First-principles data

Cd₃ZnSe₃Te [#156]
functional: PBEsol
elastic Debye temperature θD: 188.6 K

alpha-cesium tin iodide
functional: vdW-DF-cx
isotropic Poisson ratio (VRH): 0.288
polycrystalline longitudinal sound velocity: 2.626 km s⁻¹
polycrystalline shear wave velocity: 1.433 km s⁻¹
elastic Debye temperature θD: 130.8 K

Ge₂Sc₂Te₅ [#164]
functional: LDA
theoretical lowest direct bandgap: 0.648 eV

CoAl₃ intermetallic [#221], under uniaxial strain of -1.2% in the [111] direction
functional: WC
remark: doubtful
avg. Fermi velocity vF: 5.553 10⁵ m/s

stannite CFTS
functional: LDA
ΔHf: -0.46 eV/atom
experiment: formation enthalpy -417.3 kJ/mol, or -0.5406 eV/atom (298.15 K, calorimetry of reaction from binary sulfides)

Ni₂TeO [#123]
functional: r2SCAN
remark: not the ground state; doubtful: it includes the strain energy of another functional's geometry
ΔHf: 0.14 eV/atom

silver gold oxide (AgAuO) [#67], under uniaxial strain of +2.4% in the [100] direction
functional: r2SCAN+D4
electron effective mass m*: 0.52 m_e

cadmium mercury zinc sulfide (CdHgZnS₃) [#156]
functional: GW (G₀W₀@PBE)
theoretical lowest direct bandgap: 0.913 eV

alpha-germanium nitride, -1.6% (0001) biaxial strain
functional: r2SCAN
remark: without LO-TO splitting
maximum zone-center phonon frequency (no LO-TO splitting): 918 cm^-1
experiment: unstrained Ge3N4 (Fd-3m): highest zone-centre phonon 854 cm⁻¹ (polycrystal, Raman)

PtInSn intermetallic [#123]
functional: WC
remark: doubtful: it includes the strain energy of another functional's geometry
ΔHf: -0.42 eV/atom

Pt₃Pd intermetallic [#65], under uniaxial strain of +0.5% in the [100] direction
functional: EAM (force field)
ΔE vs. the undeformed cell: 0.217 meV atom⁻¹
stress along the uniaxial loading direction (positive for tension): 0.903 GPa

InAl₂P₂As [#156]
functional: LDA
average volume per atom: 22.3 Å^3/atom

Na₃Li₃Cl₄I₂ [#10], +3% (100) biaxial strain
functional: PET-MAD-S 1.6+D3(BJ) (machine-learned potential)
average volume per atom: 23.0 Å^3/atom

příbramite (copper antimony diselenide) [#62], -2.4% (010) biaxial strain
functional: PBEsol0
theoretical lowest direct bandgap: 1.903 eV

WNiAl₂ intermetallic [#225]
functional: LDA
density of states within about 0.2 eV of the Fermi energy: 0.784 states/eV per atom
avg. Fermi velocity vF: 3.860 10⁵ m/s

tungsten molybdenum oxide (WMoO₆) [#51], +2% (100) biaxial strain
functional: PBE
average volume per atom: 15.0 Å^3/atom

B1 lead selenide, -1.6% (001) biaxial strain
functional: PBE
crystallographic density Dx: 8.159 g cm⁻³
mean nearest-neighbor separation: 3.057 Å
shortest center-to-vertex distance in the Se coordination polyhedron: 3.057 Å
longest Se–X distance (X = first-shell neighbor): 3.117 Å
strain along the (001) plane normal: 0.344 %
experiment: unstrained PbSe (rock salt, Fm-3m): density 8.3 g/cm³ (300 K)

BiBr (bismuth monobromide) [#12]
functional: rVV10
remark: without LO-TO splitting
maximum zone-center phonon frequency (no LO-TO splitting): 141 cm^-1

2H-silicon carbide [#186], -0.8% (101̄0) biaxial strain
functional: GFN1-xTB (tight binding)
hole effective mass mh* harmonically averaged over directions: 1.082 m_e
ΔE vs. the undeformed cell: 2.121 meV atom⁻¹
average in-plane stress (σxx + σyy)/2 (tensile > 0): -3.776 GPa
experiment: unstrained SiC (6H, P63mc): hole mass 1 m_e (single overall value)

zinc-blende SiGe [F-43m]
functional: PBE
total energy with respect to the R3̄m structure: 8.11 meV atom⁻¹

rhodium boride (Rh₅B₄) [#194], P = 10 GPa
functional: PET-OMat-S (machine-learned potential)
average volume per atom: 10.5 Å^3/atom
experiment: Rh5B4 (P63/mmc) at ambient pressure: volume 10.72 Å³/atom (diffraction)

strontium indium phosphide (SrIn₂P₂) [#194]
functional: LDA
theoretical lowest direct bandgap: 0.197 eV

titanium vanadium oxide (Ti₃VO₈) [#115], under uniaxial strain of -1.5% in the [001] direction
functional: MACE-MPA-0 (machine-learned potential)
average volume per atom: 11.7 Å^3/atom

LiVF3 [R-3], +1% biaxial strain in the (0001) plane, other dimensions held
functional: WC
magnetic moment: 0.00 μ_B/atom

NaPt₃Al intermetallic [#191], ε = +2% along [0001], all other strain components zero
functional: PBE
ΔE vs. the undeformed cell: 3.959 meV atom⁻¹
stress along the uniaxial loading direction (positive for tension): 3.558 GPa

GeSiO₄ [#82], +1.2% (110) biaxial strain
functional: PBEsol
remark: doubtful
hole effective mass mh* harmonically averaged over directions: 4.922 m_e

tungsten manganese nickel carbide (W₃MnNi₂C) [#227]
functional: PBE
ΔHf: -0.06 eV/atom

In₂PBi [#160], under uniaxial strain of -2.4% in the [112̄0] direction
functional: PBEsol
density of states within about 0.2 eV of the Fermi energy: 0.168 states/eV per atom
avg. Fermi velocity vF: 4.157 10⁵ m/s
ΔE vs. the undeformed cell: 2.221 meV atom⁻¹
stress along the uniaxial loading direction (positive for tension): -0.970 GPa

InGa2N3 [Cmc21]
functional: PBEsol
longest Ga–X distance (X = first-shell neighbor): 1.975 Å

Ru3O4 [Fd-3m]
functional: LDA+U
density of states within about 0.4 eV of the Fermi energy: 1.110 states/eV per atom
near-EF spin polarization: -7.18 %
largest atomic spin magnetic moment: 0.307 μ_B

SnWTe4 [P-6m2], -1.5% biaxial strain in the (0001) plane
functional: rev-vdW-DF2
remark: doubtful
ΔE vs. the undeformed cell: 4.216 meV atom⁻¹

2H-gallium phosphide
functional: PBEsol
theoretical band gap: 1.36 eV
experiment: GaP (P63mc): band gap 2.19 eV (nanostructure, film, 10 K, photoluminescence excitation)